{"formula": "rock-salt sodium bromide", "experiment": "static permittivity 6.44 (298 K, at 1.6 kHz)", "xc": "PBEsol", "ε(0)": 6.5}
{"formula": "Sn2LaKO6", "sg": "P4/mmm", "xc": "r2SCAN", "theoretical direct gap E_g,dir [eV]": 2.798}
{"formula": "In4CuAu3", "sg": "P2/m", "xc": "PET-MAD-S 1.6 (machine-learned potential)", "remark": "doubtful: it relaxed to a cell whose proportions differ from the given one's by over 8%", "enthalpy of formation [eV/atom]": -0.20}
{"formula": "CrSrSbO4", "sg": "Pnma", "xc": "PBE+U", "magnetic moment [μ_B/atom]": 0.43}
{"formula": "In4Te3S", "sg": "Cmmm", "xc": "PET-OMAD-S (machine-learned potential)", "enthalpy of formation [eV/atom]": -0.29}
{"formula": "antiperovskite PdMn3N", "sg": "Pm-3m", "xc": "r2SCAN", "remark": "not the ground state", "mean density of states in a window of roughly ±0.2 eV centred on E_F [states/eV per atom]": 0.626, "degree of spin polarisation around E_F [%]": -67.79, "maximum atom-resolved spin moment [Bohr magnetons]": 3.706}
{"formula": "hexagonal Gd2O3", "sg": "P-3m1", "xc": "PBE0", "maximum atom-resolved spin moment [Bohr magnetons]": 6.844}
{"formula": "K2NiF4-type MoSr2O4", "case": "+3% biaxial strain parallel to (001)", "xc": "PBEsol", "cell volume per atom [Å³ per atom]": 14.3}
{"formula": "potassium metaniobate", "sg": "P4mm", "case": "-0.75% strain applied along the [110] axis", "experiment": "unstrained KNbO3 (orthorhombic perovskite, Amm2): highest zone-centre phonon 602 cm⁻¹ (ceramic, 300 K, Raman scattering)", "xc": "r2SCAN+D3(BJ)-ATM", "remark": "without LO-TO splitting", "highest-frequency Γ mode without LO–TO splitting [1/cm]": 618}
{"formula": "antifluorite dilithium selenide", "xc": "r2SCAN", "direction-averaged hole mass m_h (harmonic mean) [m_0]": 0.616}
{"formula": "ReSSe", "sg": "P-6m2", "xc": "vdW-DF", "mean density of states in a window of roughly ±0.2 eV centred on E_F [states/eV per atom]": 0.847}
{"formula": "GaFeTl2F7", "sg": "Imma", "xc": "r2SCAN", "maximum atom-resolved spin moment [Bohr magnetons]": 3.690}
{"formula": "D022 Pd3V", "xc": "PBE", "mean density of states in a window of roughly ±0.2 eV centred on E_F [states/eV per atom]": 0.825, "Fermi velocity averaged over the Fermi surface [10⁵ m/s]": 2.950, "degree of spin polarisation around E_F [%]": 27.69, "maximum atom-resolved spin moment [Bohr magnetons]": 0.461}
{"formula": "CaSrAsCl", "sg": "Pmmm", "xc": "PBEsol", "cell volume per atom [Å³ per atom]": 27.5}
{"formula": "Sc2CuNaTe4", "sg": "P4/mmm", "xc": "PBE", "elastic constant C33 [GPa]": 113.6, "elastic constant C44 [GPa]": 18.70, "Poisson's ratio (Voigt–Reuss–Hill average)": 0.290, "longitudinal wave speed c_L in a polycrystal [km s⁻¹]": 3.961, "transverse wave speed c_T in a polycrystalline solid [km s⁻¹]": 2.154, "Debye temperature from elastic constants [K]": 241.9}
{"formula": "Ru7W3Ti3", "sg": "R3m", "case": "-1.2% biaxial strain parallel to (0001)", "xc": "PBEsol", "cell volume per atom [Å³ per atom]": 14.6}
{"formula": "Cd2AsCl", "sg": "P3m1", "xc": "LDA", "cell volume per atom [Å³ per atom]": 27.0}
{"formula": "Pb4Zn2SeTe5", "sg": "Pm", "case": "+1% uniaxial strain along [100], other dimensions held", "xc": "PBE0@PBE", "theoretical direct gap E_g,dir [eV]": 2.101}
{"formula": "platinum(IV) selenide", "case": "two-dimensional (2D) nanosheet, +1.5% equibiaxial in-plane strain", "xc": "PBEsol", "frequency of the lowest Γ-point optical mode (negative values denote imaginary frequencies) [1/cm]": 176.3}
{"formula": "GaScSi2O7", "sg": "C2", "xc": "HSE03", "theoretical E_gap [eV]": 5.55}
{"formula": "TiHfTa2O8", "sg": "Immm", "xc": "PBE", "theoretical E_gap [eV]": 0.00}
{"formula": "NbTaO5", "sg": "Cm", "xc": "r2SCAN", "unit-cell edge length a [angstrom]": 8.370, "length of lattice vector b [angstrom]": 6.813, "lattice parameter c [angstrom]": 5.459, "ρ_calc [g/cm^3]": 4.852, "mean nearest-neighbour (NN) spacing [angstrom]": 1.861, "lattice parameter β (conventional cell) [deg]": 128.9}
{"formula": "SnNi4GeO8", "sg": "F-43m", "xc": "r2SCAN", "magnetic moment [μ_B/atom]": 0.00}
{"formula": "vanadium aluminium carbide MAX phase", "sg": "P63/mmc", "case": "-2% biaxial strain parallel to (0001)", "xc": "PBE", "cell volume per atom [Å³ per atom]": 11.7}
{"formula": "Hf2ZrPb3O9", "sg": "Pmm2", "xc": "r2SCAN", "ρ_calc [g/cm^3]": 9.329, "mean nearest-neighbour (NN) spacing [angstrom]": 2.135, "unit-cell edge length a [angstrom]": 4.124, "length of lattice vector b [angstrom]": 12.38, "lattice parameter c [angstrom]": 4.233, "mean Hf-site bond distance (CN = 5) [angstrom]": 2.059}
{"formula": "niobium(III) nitride", "sg": "Fm-3m", "xc": "revTPSS", "mean density of states in a window of roughly ±0.2 eV centred on E_F [states/eV per atom]": 0.503, "Fermi velocity averaged over the Fermi surface [10⁵ m/s]": 8.023, "energy relative to wurtzite [meV atom⁻¹]": -300.2}
{"formula": "SnGe3Se4", "sg": "C2/m", "case": "-0.5% biaxial strain parallel to (001)", "xc": "r2SCAN", "strain energy [meV atom⁻¹]": 0.523, "average in-plane stress (tensile positive) [GPa]": -0.624}
{"formula": "HgZnTe2", "sg": "P3m1", "xc": "MACE-MPA-0+D3(BJ) (machine-learned potential)", "cell volume per atom [Å³ per atom]": 31.8}
{"formula": "AuAgSb", "sg": "P4/nmm", "case": "constrained to the MnAuSb lattice", "xc": "LDA", "mean nearest-neighbour (NN) spacing [angstrom]": 2.673, "mean Ag-site bond distance (CN = 6) [angstrom]": 2.705}
{"formula": "Ga2TeSe", "sg": "Fmmm", "case": "+0.5% biaxial strain parallel to (001)", "xc": "PBE", "longest Ga–neighbour distance in the first coordination sphere [angstrom]": 3.423, "out-of-plane strain normal to (001) [%]": -0.275}
{"formula": "NaCl-type aluminium antimonide", "xc": "WC", "mean density of states in a window of roughly ±0.2 eV centred on E_F [states/eV per atom]": 0.548, "Fermi velocity averaged over the Fermi surface [10⁵ m/s]": 8.817}
{"formula": "WHfN2", "sg": "P-6m2", "case": "+4.5% biaxial strain in (0001), no Poisson relaxation", "xc": "optB88-vdW", "mean density of states in a window of roughly ±0.2 eV centred on E_F [states/eV per atom]": 0.338, "Fermi velocity averaged over the Fermi surface [10⁵ m/s]": 2.678, "strain energy [meV atom⁻¹]": 90.99, "average in-plane stress (tensile positive) [GPa]": 26.59}